Calculated properties

r²SCAN+rVV10 run on Sc3SbTe3 (P21/m) finished: theoretical density = 5.29 g/cm3, E_hull (compound itself excluded from the hull) = 39 meV/atom, cohesion energy = 4.59 eV per atom, density of states at the Fermi level = 0.08 per eV per atom
DFT (r2SCAN) run on monoclinic Hf5N2 (C2/c), carbon in an interstitial position finished: C binding energy (one added atom) = 1.62 eV, relaxation volume of one C interstitial = 2.6 Å3, change in total magnetic moment of the cell on adding one C atom = 0.00 μ_B
DFT (r2SCAN) run on MnAl2Si (P63/mmc), (10-10) surface (remark: on (10−10), C next to Al, H to Mn) finished: r2SCAN energy of CH4 fragments coadsorbed on neighboring sites = 0.58 eV
DFT (r2SCAN) run on Y2Zn17 (R-3m) finished: volume = 15.4 A^3/atom [measured: volume 16.07 Å³/atom (diffraction)]
a hydrogen-like model (on r²SCAN+rVV10's band mass) run on rhombohedral CsPrSe2 (R-3m), lithium in an interstitial position (remark: a hydrogen-like estimate; 4f levels left out) finished: donor ionisation energy EC − ED calculated with HSE06 = 0.04 eV, distance of the deepest charge transition level from the closer band edge, calculated with HSE06 = 0.04 eV
r²SCAN, against HSE06's band edges run on ε-VO(PO4) (Cc), W on P's site finished: donor ionization energy ΔED from the conduction band edge = 0.71 eV, min(ET − EV, EC − ET) for the deepest defect level = 0.71 eV
DFT (r2SCAN) run on cubic ScRuZn2 (Fm-3m) finished: volume = 15.1 A^3/atom
r²SCAN+rVV10 run on orthorhombic Co(H2PO2)Cl·H2O (Pbca) finished: interlayer sliding barrier = 13.31 meV/Å^2, interlayer slip barrier (harder-to-shear interface if there are two) = 13.31 meV/Å^2
DFT (r2SCAN) run on orthorhombic HfZnAl (Cmmm) finished: shear modulus μ = 75 GPa, tensile modulus = 184 GPa
DFT (r2SCAN) run on orthorhombic Ba3PdAs2 (Pnma) finished: formation energy = -1.18 eV per atom
DFT (r2SCAN) run on rhombohedral TlAuO2 (11-20) surface (R-3m) finished: surface formation energy = 0.64 J m-2
hybrid DFT (HSE06) run on monoclinic Cd2MnTeO6 (P21/c) finished: volume = 11.9 A^3/atom
DD-r²SCANH with spin-orbit coupling run on monoclinic aluminum niobate finished: calculated bandgap = 6.26 eV
DFT (r2SCAN) run on trigonal potassium tellurite (0001) surface (P-3) (remark: may be polar) finished: surface formation energy = 0.56 J m-2
r²SCAN+rVV10 run on hexagonal Gd3Au2In3 (P-62m) finished: formation energy = -0.74 eV per atom
HSEsol run on La24BiIn7O48 (Cm) finished: formation energy = -3.09 eV per atom
DFT (r2SCAN) run on AuSCN (R3m) finished: formation energy = 0.48 eV per atom
hybrid DFT (HSE06) run on Sr6SnO8 (Fm-3m) finished: calculated smallest direct gap = 4.07 eV, calculated band gap including spin-orbit coupling = 3.98 eV, theoretical density = 4.95 g/cm3, E_hull (compound itself excluded from the hull) = 16 meV/atom
DFT (r2SCAN) run on tetragonal Sc3Si (P42/n) finished: formation energy = -0.50 eV per atom
DFT (r2SCAN) run on cubic GdPt4In (3 3 1) surface (F-43m) finished: surface formation energy = 1.43 J m-2
DFT (r2SCAN) run on orthorhombic Y3Ni4P4 (0 1 7) surface (Immm) (remark: on (017), with the saddle 0.22 eV below the gas) finished: DFT-r2SCAN reaction barrier for NH3 dissociation starting from the free molecule and clean surface = 0.00 eV
r²SCAN+rVV10 run on Sc6Se5 (C2/m), (131) surface finished: surface formation energy = 0.62 J m-2
an optimally tuned hybrid with spin-orbit coupling run on tetragonal SrCu2GeS4 (I-42m) finished: calculated bandgap = 2.30 eV [measured: SrCu2GeS4 (trigonal): band gap 2.8 eV]
band alignment (HSE06, as a correction to r²SCAN+rVV10) run on hafnon (hafnium silicate), (1 0 0) face, against: Si finished: CBO with respect to Si (HSE06) = 2.50 eV, HSE06 hole injection barrier from silicon = 3.65 eV, min(CBO, VBO) vs. Si (HSE06) = 2.50 eV
DFT (r2SCAN) run on tetragonal LiRu2O6 (2 0 1) surface (P42/mnm) finished: electron work function = 6.53 eV
HSE06+D3 run on Ag2HgSnTe4 (I-42m) finished: formation energy = -0.14 eV per atom
hybrid DFT (HSE06) run on rhombohedral K3TlPr4Te8 (R-3m) (remark: 4f levels left out) finished: calculated band gap including spin-orbit coupling = 1.58 eV
G0W0 with spin-orbit coupling run on cubic PbHf15O32 (Im-3m) finished: calculated bandgap = 3.34 eV
r²SCAN+rVV10 run on hexagonal Mg3In (0001) surface (P63/mmc) finished: surface formation energy = 0.63 J m-2
DFT (r2SCAN) run on cubic Pb6SnO8 (F-43m) finished: volume = 23.1 A^3/atom
hybrid DFT (HSE06) run on rutile TiO2 (P42/mnm) finished: formation energy = -3.18 eV per atom [measured: formation enthalpy -945 kJ/mol (rutile, 298.15 K)]
r²SCAN+rVV10 run on K2TeS3 (P-3) finished: theoretical density = 2.74 g/cm3, E_hull (compound itself excluded from the hull) = 28 meV/atom, cohesion energy = 3.12 eV per atom